## Lu8Y7AlO16(O2)8 (space group Cm)
r2SCAN results
formation energy: -3.14 eV/atom

## ZrNbB2(001) (space group Amm2)
r2SCAN results
remark: on the Nb side of (001), next to Nb
barrier to splitting adsorbed NH3 in r2SCAN: 0.52 eV
energy of NH3's fragments side by side in r2SCAN: -2.64 eV
transition-state energy for splitting NH3 in r2SCAN: -0.594 eV

## NiAs-type NiBi(11-23), no spin
r2SCAN results
surface energy: 0.79 J/m2

## CsLaCdS3 (space group Cmcm)
HSE06 results
calculated least direct gap: 3.61 eV
calculated band gap with spin-orbit coupling: 3.57 eV
density: 4.18 g/cm³
energy above competing phases: 2 meV/atom

## NiAs-type MnSb
r2SCAN results
density: 6.79 g/cm³
energy above competing phases: -22 meV/atom
cohesive energy: 3.12 eV/atom
states at Fermi level: 0.41 per eV per atom
observed: density 6.9 g/cm³ (hexagonal, 298 K)

## Na2Ni(C3H2O3N3)4·6H2O (space group P-1)
r2SCAN+rVV10 results
formation energy: -0.87 eV/atom

## Ag2HgSiTe4(001) (space group I-42m)
r2SCAN+rVV10 results
remark: about 0.5 eV more on a face of like energy
semilocal electron affinity: 4.35 eV
semilocal ionisation energy: 4.69 eV

## rhombohedral LaOF
HSE06 results
volume: 15.9 Å³/atom
observed: volume 15.96 Å³/atom (diffraction)

## Zn8Be7PtS16 (space group P1)
r2SCAN results
remark: the magnetic order is undecided
largest atomic moment: 0.81 μB
magnetisation: 0.04 T
lead of parallel spins over the best other order: -1 meV per magnetic atom

## sulvanite Cu3NbTe4(100)
r2SCAN+rVV10 results
ionization energy: 4.56 eV

## W2O5 (space group P2/m)
r2SCAN+U results
volume: 13.4 Å³/atom

## Y5Co2Te2 (space group Cmcm), (010) surface
r2SCAN results
surface energy: 0.80 J/m2